First-principles data

## C2Lu4SbSn [P-6m2], on the lattice of Sc4SnC2Sb
HSE12s results
computed bandgap: 0.00 eV

## HfInRhRu [F-43m]
hybrid DFT (HSE06) results
lowest zone-center optical phonon frequency (negative if imaginary): 158.6 cm^-1

## silver tetrathiophosphate (Ag3PS4) [Pmn2_1], -1% biaxial strain in the (100) plane
GW (G₀W₀@r2SCAN) results
computed lowest direct band-gap energy E_dir: 2.245 eV
expt.: unstrained Ag3PS4 (Pmn21): band gap 2.43 eV (powder, diffuse reflectance)

## Cr3Si-type Nb3Si, +3% biaxial strain in the (001) plane, other dimensions held
MS2 results
DOS near E_F (about ±0.2 eV): 1.316 states/eV per atom

## AlPt5 [P-62m]
hybrid DFT (HSE06) results
incompressibility: 251 GPa

## AgAuPtZn [P4mm]
hybrid DFT (HSE06) results
enthalpy of formation: -0.31 eV atom⁻¹

## Ca3Ga6LiRu2 [R3m]
DFT (PBEsol) results
DOS near E_F (about ±0.4 eV): 0.571 states/eV per atom
Hill shear modulus: 48.31 GPa
E_VRH: 121.7 GPa
max. Γ phonon freq. (computed cell): 331.8 cm^-1
excess enthalpy over a mechanical mixture of R-3m Ca2RuGa3 and R-3m Li2RuGa3: 7.099 meV/atom
VRH Poisson's ratio: 0.259

## Ir5Ni [P4/mmm]
hybrid DFT (HSE06) results
lowest zone-center optical phonon frequency (negative if imaginary): 83.61 cm^-1

## Ag2PbTe4Zn [I-42m], at 3 GPa
DFT (r2SCAN) results
remark: without LO-TO splitting
maximum zone-center phonon frequency (no LO-TO splitting): 200 cm^-1

## Br6K2LaRb [R3]
DFT (PBEsol) results
Hill shear modulus: 3.65 GPa
E_VRH: 9.96 GPa
second-order elastic constant C11: 19.27 GPa
second-order elastic constant C12: 12.91 GPa
second-order elastic constant C13: 9.42 GPa

## B2S3 [Cmc21], +1% uniaxial strain along [100], other dimensions held
DFT-LDA results
energy difference ΔE with respect to the unstrained lattice: 0.709 meV/atom
applied uniaxial stress (σ > 0 for tension): 1.799 GPa

## rubidium azide (RbN3) [R-3m]
DFT (r2SCAN) results
volume: 23.5 Å³ per atom

## GaBNAs [P-6m2], -1% biaxial strain in the (0001) plane
DFT-LDA results
volume: 15.2 Å³ per atom

## magnesium indium telluride (MgIn2Te4) [I-42m]
TASK results
computed bandgap: 1.76 eV

## SSe3Zr2 [P-3m1]
r2SCAN+rVV10 results
hole effective mass (harmonic mean over directions): 0.588 m₀

## SrCuPtSn2 [I-4m2]
DFT (r2SCAN) results
theoretical density: 8.321 g/cm³
avg. NN distance r_NN: 2.822 angstrom
length of lattice vector a: 4.617 angstrom
c: 10.93 angstrom
average distance from the Sn site to its 5 nearest neighbors: 2.693 angstrom

## F6FrPt [R-3m], +1% biaxial strain in the (0001) plane
PET-MAD-S 1.6 (machine-learned potential) results
remark: doubtful: it relaxed to a cell whose proportions differ from the given one's by over 8%
energy difference ΔE with respect to the unstrained lattice: 0.461 meV/atom
average in-plane normal stress (+ tensile, − compressive): 0.404 GPa

## AlZr3 [P-6m2], on the lattice of MgZr3
DFT (PBEsol) results
remark: doubtful
room-temperature resistivity: 147.2 μΩ cm
expt.: unstrained AlZr3 (Pm-3m): resistivity 93 μΩ cm (293 K)

## Ni7Ge [Fm-3m], +3.6% biaxial strain in the (001) plane
hybrid DFT (HSE06) results
remark: doubtful
volume: 11.5 Å³ per atom

## Ba2LiO6Ti [Fm-3m]
DFT (PBEsol) results
remark: doubtful: two programs disagree under PBEsol
net spin moment: 0.30 μB/atom

## Co2GaHf [Fm-3m], -3% uniaxial strain along [111], other dimensions held
revTPSS results
computed bandgap: 0.00 eV

## Li2Ni3Ti [P4/mmm]
DFT (PBEsol) results
second-order elastic constant C44: 53.91 GPa
VRH Poisson's ratio: 0.309

## K2PtS2 [Immm]
DFT (r2SCAN) results
ε(0): 8.4

## AlAsGa6Sb6 [Imm2], -1% uniaxial strain along [100]
hybrid DFT (HSE06) results
volume: 27.9 Å³ per atom

## Ge7Si3 [R3m]
GFN1-xTB (tight binding) results
computed bandgap: 0.22 eV

## BaMnOP2Ti [Pmmm]
DFT (PBEsol) results
remark: without LO-TO splitting
maximum zone-center phonon frequency (no LO-TO splitting): 539 cm^-1

## Ba2V2Se2OF2 [I4/mmm]
hybrid DFT (HSE06) results
remark: not the ground state
computed bandgap: 1.62 eV

## Rh3Sn [P6_3/mmc]
MACE-MPA-0 (machine-learned potential) results
enthalpy of formation: -0.28 eV atom⁻¹

## vanadium dibromide (VBr2) [P-3m1]
DFT-LDA results
computed bandgap: 0.71 eV

## KNaSe [P4/nmm]
GAM results
enthalpy of formation: -0.91 eV atom⁻¹

## Be3Hg2S6Zn [P3m1]
SevenNet-l3i5+D3(BJ) (machine-learned potential) results
lowest zone-center optical phonon frequency (negative if imaginary): 16.45 cm^-1

## tetragonal strontium dicarbide, -4.5% biaxial strain in the (001) plane
hybrid DFT (HSE06) results
computed lowest direct band-gap energy E_dir: 3.532 eV
energy difference ΔE with respect to the unstrained lattice: 32.55 meV/atom
average in-plane normal stress (+ tensile, − compressive): -6.757 GPa